Task: estimate the PET-OMat-S (machine-learned potential) result for Nb3HfN4 in Imm2.
Answer: G_Hill 159.7 GPa, isotropic Young's modulus in the Voigt–Reuss–Hill (VRH) scheme 408.1 GPa, Poisson's ratio (Voigt–Reuss–Hill average) 0.278, longitudinal wave speed c_L in a polycrystal 7.350 km/s, polycrystalline transverse sound velocity 4.079 km/s and Debye temperature from elastic wave velocities 606.4 K

Task: estimate the WC result for the (10-10) surface of hcp Cd in P63/mmc (15.2 Å film) (remark: doubtful).
Answer: density of states within about 0.2 eV of the Fermi energy 0.343 states/eV per atom

Task: estimate the PBEsol result for GaScMgO4 in R3m.
Answer: static ε_r 15.1

Task: estimate the r2SCAN result for SnSi5 in P3m1.
Answer: unit cell dimension a 3.976 angstrom and c-axis lattice parameter 9.780 angstrom

Q: What does PBE+D3(BJ) give for the (11-20) surface plane of Al2NP in R-3m (9.4 Å thick film)?
A: The density of states within about 0.2 eV of the Fermi energy is 0.138 states/eV per atom.

Task: estimate the MS2 result for the (100) surface of θ-Al2O3 in C2/m (17.4 Å film) (remark: doubtful: it includes the strain energy of another functional's geometry).
Answer: surface energy 0.82 J/m2
As measured, Al2O3 (phase not stated) has a mean surface energy of 0.905 J/m² (face).

Q: What does PBEsol give for Br substituting for S (4-fold site) in Ag5PS4Cl2 in Amm2 (1 in 12)?
A: The largest single-site spin moment (m_max) is 0.159 Bohr magnetons.

Q: What does PBEsol give for In3Ag4Au in P-6m2?
A: The unit cell dimension a is 3.037 angstrom and the c-axis lattice parameter is 19.60 angstrom.

Q: What does PET-OMAD-S (machine-learned potential) give for the (010) surface plane of Ca2Si2As3Br3 in Cm (4.1 Å thick film)?
A: The surface energy is 0.28 J/m2.

Task: estimate the PBE result for substitutional Nb on the Ti site (site 3 of 3) in Ti3HfBe4Si4 in P2/m (1 of 6 replaced).
Answer: density of states within about 0.4 eV of the Fermi energy 0.268 states/eV per atom

Task: estimate the PET-OMat-S (machine-learned potential) result for a neutral P interstitial in Al2Ga5PAs6 in R3m (42-atom supercell, elemental reference states).
Answer: defect formation energy 2.93 eV

Task: estimate the PBEsol result for the (001) surface of SnGeO4 in P-421m (18.3 Å film).
Answer: mean distance to the closest neighbouring atom 1.935 angstrom, geometric slab thickness excluding atomic radii 16.93 angstrom and shortest interatomic distance d_min 1.879 angstrom

Q: What does PET-OMat-S (machine-learned potential) give for HfZrTi2Si4Ge4 in P2?
A: The V/N is 16.3 A^3/atom.

Task: estimate the PBEsol result for the (100) surface plane of CrCS in Pmn21 (5.8 Å thick film) (remark: doubtful).
Answer: work function Φ 5.11 eV

Task: estimate the revPBE+D3 result for NaK in Pm-3m.
Answer: V/N 55.2 A^3/atom

Task: estimate the PBE result for the (11-20) surface plane of ZnCdSSe in P3m1 (8.2 Å thick film).
Answer: theoretical band gap 1.90 eV
Measurements on Cd0.5Zn0.5S0.5Se0.5 (wurtzite, P63mc) find a band gap of 2.45 eV (film, 300 K, optical transmission).

Task: estimate the PBE result for the (0001) surface of Ti in P6/mmm (12.1 Å film).
Answer: density of states within about 0.2 eV of the Fermi energy 0.971 states/eV per atom

Task: estimate the HSE06@PBE result for a freestanding sheet of Bi2Sb2SeTe5 in C2/m (thickness of 2 layers).
Answer: theoretical min. direct gap 0.648 eV

Task: estimate the PBEsol result for a neutral V vacancy (site 2 of 2) in YInV2O8 in I-4 (24-atom cell).
Answer: net magnetic moment of the simulation cell (spin only) 4.999 Bohr magnetons and largest single-site spin moment (m_max) 0.785 Bohr magnetons

Q: What does PBE give for Te substituting for As in B3As2Sb in Imm2 (1 in 10) (remark: doubtful: it includes the strain energy of another functional's geometry)?
A: The substitution energy E_sub is 2.21 eV.

Task: estimate the r2SCAN result for Zn2MgTe3 in P3m1.
Answer: theoretical widest band gap in the vicinity of the Fermi level 1.839 eV and theoretical gap between the highest occupied and lowest unoccupied levels 1.839 eV

Task: estimate the PBE result for SnGeSi6O16 in Immm.
Answer: m_h* (harmonic average over directions) 1.391 m₀

Task: estimate the PBE result for substitutional Cl on the O site (next to 2 Hf and 1 Sn) in SnHfO4 in Cmmm (1 of 16 replaced).
Answer: unit cell dimension a 7.162 angstrom, b lattice parameter 6.871 angstrom, c-axis lattice parameter 3.290 angstrom, average of the 3 shortest interatomic distances from the doping site 2.529 angstrom and change in average atomic volume 6.364 %

Q: What does MACE-MPA-0 (machine-learned potential) give for a neutral Sc-on-In antisite defect in In2Sc2YN5 in C2/m (30-atom supercell, elemental reference states)?
A: The defect formation energy is -4.46 eV.